Calculated properties

Calculations on hexagonal NbVN2 (P-6m2, No. 187) with PBE yield an atomic volume of 10 Å3/atom.
Calculations on tetragonal LiBGeS4 (I-4, No. 82) with PET-OMat-S+D3(BJ) (machine-learned potential) yield an atomic volume of 19 Å3/atom.
Calculations on alpha-Zr2N2S (+2% biaxial strain in (0001), no Poisson relaxation) with mBJ yield a calculated band-gap energy of 1.2 eV. As measured, Zr2N2S (P63/mmc) has an optical gap of 2.9 eV (film, nanostructure, 99 nm, ellipsometry).
With r2SCAN, we obtain for trigonal TaVC2 (P-3m1, No. 164) (with the lattice vectors of MoVC2) an electronic DOS in a window of about ±0.2 eV centered on the Fermi energy of 0.623 states/eV per atom, a mean magnitude of the group velocity on the Fermi surface of 3.491 10⁵ m/s, a direction-averaged ωp of 5.033 eV, a bare in-plane plasma frequency ωp,ab of 5.187 eV, an intraband plasma frequency ωp (E ∥ c) of 4.710 eV and a ρ × λ (directional average) of 8.013 10⁻¹⁶ Ω m².
Calculations on tetragonal RuCuAl2 (P4/mmm, No. 123) with PBEsol yield an a-axis lattice constant of 3.040 Å, a cell length c of 5.657 Å, a ρ of 6.943 g/cm^3 and an average nearest-neighbor distance of 2.562 Å.
With PET-OMAD-S (machine-learned potential), we obtain for Na2O (Fm-3m) (at 15 GPa) a lattice thermal conductivity at 300 K, averaged over x, y and z of 27.07 W/(m·K) and a mean κ_lat of the monoisotopic crystal at T = 300 K of 27.07 W/(m·K).
With r2SCAN, we obtain for hexagonal Zr2TaNbN4 (P-6m2, No. 187) a formation enthalpy of -1.6 eV/atom.
With PBEsol, we obtain for tetragonal Ni2Si (I4/mmm, No. 139) (with the lattice vectors of Pt2Si) an electronic DOS in a window of about ±0.2 eV centered on the Fermi energy of 0.661 states/eV per atom, a mean magnitude of the group velocity on the Fermi surface of 4.712 10⁵ m/s and a largest local spin magnetic moment μ_spin of 0.000 μB.